rutile GeO2, (1 0 1) facet, 4.8 Å slab by PBEsol+D3(BJ) => EA 4.7 eV
Cs2Au2I5Cl (space group I4mm) by DFT-PBEsol => ΔEf -0.9 eV per atom
tetragonal LaPd2Sb2 (space group P4/nmm), neutral vacancy on the antimony sublattice (VSb) (4-fold site), 30-atom supercell, referenced to the pure elements by DFT (r2SCAN) => formation enthalpy 1.1 eV
monoclinic ordered Cd0.75Zn0.25Se0.75S0.25 (space group Pm) by PET-OMat-S+D3(BJ) (machine-learned potential) => bulk modulus B0 54 GPa
monoclinic PbCd2SeTe2 (space group Cm), neutral vacancy on the cadmium sublattice (VCd) (site 4 of 4), 36-atom supercell, referenced to the pure elements by SCAN (remark: doubtful: it includes the strain energy of another functional's geometry) => formation enthalpy 2.3 eV
Al, (1 1 1) facet, 9.3 Å slab by DFT (LDA) => work function 4.2 eV; vs measured: work function = 4.24 eV (fcc, single crystal, (111) face)
α-Zr (space group P6_3/mmc), (0001) facet, 15.4 Å slab by DFT-PBE => density of states within about 0.2 eV of the Fermi energy 1.333 states/eV per atom
tetragonal KMgBi (space group P4/nmm), (1 0 0) facet, 4.9 Å slab by BLYP => surface formation energy 0.3 J m-2
2H-TaS2 (space group P6_3/mmc) by PBE+D3(BJ) => volume per atom 18 Å3/atom; vs measured: volume = 19.18 Å³/atom (diffraction)
tetragonal Ni2B (space group I4/mcm), substitutional phosphorus impurity at the boron site (PB), 1 of 8 replaced by DFT-PBEsol => density of states within about 0.4 eV of the Fermi energy 0.632 states/eV per atom
hexagonal NbMo3N4 (space group P-6m2), neutral vacancy on the nitrogen sublattice (VN) (next to 6 Mo), 32-atom supercell, referenced to the pure elements by PET-OMat-S (machine-learned potential) => formation enthalpy 1.3 eV
orthorhombic ordered BiOI0.5Br0.5 (space group Pmn2_1) by DFT (LDA) (remark: doubtful: it includes the strain energy of another functional's geometry) => ΔEf -1.3 eV per atom
trigonal MoP (space group P3m1), neutral oxygen interstitial (O_{i}), biaxial ε∥ = +1.2% on (0001), 36 atoms/cell by DFT-PBEsol => density of states within about 0.4 eV of the Fermi energy 0.401 states/eV per atom
rutile HfO2 (space group P42/mnm) by DFT (r2SCAN) => calculated band-gap energy 4.5 eV; vs measured: HfO2 (phase not stated): band gap = 5.5 eV (approximate)
SnSi3 (space group P3m1) by DFT-PBEsol => ΔEf 0.1 eV per atom
trigonal ordered SnSSe0.5Te0.5 (space group P3m1) by PBE+D3(BJ) => density of states within about 0.4 eV of the Fermi energy 0.251 states/eV per atom
trigonal ordered GaP0.5As0.5 (space group P3m1), substitutional tin impurity at the gallium site (SnGa) (site 4 of 6), 1 of 18 replaced by DFT-PBEsol => calculated occupied-unoccupied gap 0.000 eV
BaPbSn2O6 (space group I-42m), Ta substituting for Sn, 1 in 6 by vdW-DF-C09 (remark: doubtful: it includes the strain energy of another functional's geometry) => substitution energy E_sub -4.9 eV
Sc2Al (space group P63/mmc), (11-20) surface, 7.3 Å film by DFT-PBE => density of states within about 0.2 eV of the Fermi energy 1.333 states/eV per atom
Ba2Ca2Hf3TiO12 (space group P-4) by DFT (r2SCAN) (remark: doubtful: it includes the strain energy of another functional's geometry) => ΔEf -3.6 eV per atom
Janus SnSSe (space group P3m1) by r2SCAN+rVV10 (remark: doubtful: it includes the strain energy of another functional's geometry) => ΔEf -0.5 eV per atom
hcp Re (space group P6_3/mmc), substitutional iron (FeRe), 1 of 36 replaced by DFT-PBEsol => density of states within about 0.4 eV of the Fermi energy 0.831 states/eV per atom
Pb2SnBr2I4 (space group P3m1) by PBE+D3(BJ) => lattice parameter a 4.484 Å, unit-cell edge length c 20.22 Å
IrCoNiSi6 (space group I4mm), (100) surface, 3.9 Å film by DFT-PBE => work function 4.6 eV
monoclinic Pb2Si4C3Ge3 (space group Cm) by DFT-PBEsol => ΔEf 0.4 eV per atom
rhombohedral FePd (space group R-3m), (11-20) facet, 6.7 Å slab by DFT (LDA) (remark: doubtful: it includes the strain energy of another functional's geometry) => surface formation energy 2.4 J m-2
orthorhombic Mg10InAs (space group Amm2), neutral antisite arsenic on the magnesium sublattice (AsMg) (site 3 of 7), 36-atom supercell, referenced to the pure elements by DFT-PBEsol => formation enthalpy -0.7 eV
stishovite (SiO2) (space group P4_2/mnm), (1 0 0) facet, 16.9 Å slab by PBE0@PBE => EA 3.0 eV; vs measured: SiO2 (phase not stated): electron affinity = 0.9 eV
monoclinic ordered Sb2Se0.5Te2.5 (space group Cm), two-dimensional structure, layer count 2 by PBE+D3(BJ) => calculated min. direct gap 0.351 eV
orthorhombic ordered Mg0.2Cd0.6Hg0.2Te (space group Imm2) by MACE-MPA-0 (machine-learned potential) => volume per atom 36 Å3/atom
YBCO (YBa2Cu3O7) by PW91+U => density of states within about 0.4 eV of the Fermi energy 0.296 states/eV per atom
ordered GeSe0.25S0.75, two-dimensional structure by LDA+SOC => IP 5.0 eV